{"compound": "InAgCuCa", "space_group": "F-43m, No. 216", "method": "LDA (VWN)", "density of states within about 0.2 eV of the Fermi energy [states/eV per atom]": 0.452, "average Fermi velocity [10⁵ m/s]": 7.753}
{"compound": "Sn5SSe3Te", "space_group": "R3m, No. 160", "system": "-0.75% axial strain in the [0001] direction", "method": "r2SCAN", "a-axis length [Å]": 4.248, "lattice parameter c [Å]": 53.44, "D_calc [g/cc]": 5.907, "average distance from each atom to its closest neighbor [Å]": 3.009, "shortest center-to-vertex distance in the Se coordination polyhedron [Å]": 3.015, "maximum first-shell bond length around selenium [Å]": 3.025}
{"compound": "orthorhombic WP", "system": "(010) in-plane biaxial strain of -2%", "method": "PBEsol", "remark": "without LO-TO splitting", "highest-frequency Γ mode without LO–TO splitting [cm^-1]": 448}
{"compound": "LiLu2NbO6", "space_group": "R3", "method": "PBEsol", "static relative permittivity": 17.1}
{"compound": "Sc2ZnIn", "space_group": "P4/mmm", "system": "+6.75% shear strain between [100] and [001]", "method": "SevenNet-l3i5 (machine-learned potential)", "remark": "without LO-TO splitting", "highest-frequency Γ mode without LO–TO splitting [cm^-1]": 177}
{"compound": "Bi2Mg2NaK", "space_group": "P4mm, No. 99", "method": "r2SCAN", "frequency of the lowest Γ-point optical mode (negative values denote imaginary frequencies) [cm^-1]": 58.43}
{"compound": "VNa3S2Se2", "space_group": "Cmm2, No. 35", "method": "PBEsol", "frequency of the lowest Γ-point optical mode (negative values denote imaginary frequencies) [cm^-1]": 30.85, "direction-averaged optical dielectric constant": 2.532, "isotropically averaged refractive index n(λ → ∞)": 1.591}
{"compound": "GaAsO4", "space_group": "Cmmm", "method": "HISS", "atomic volume [Å^3/atom]": 9.3, "measured": "GaAsO4 (P3121): volume 13.61 Å³/atom (173 K, diffraction)"}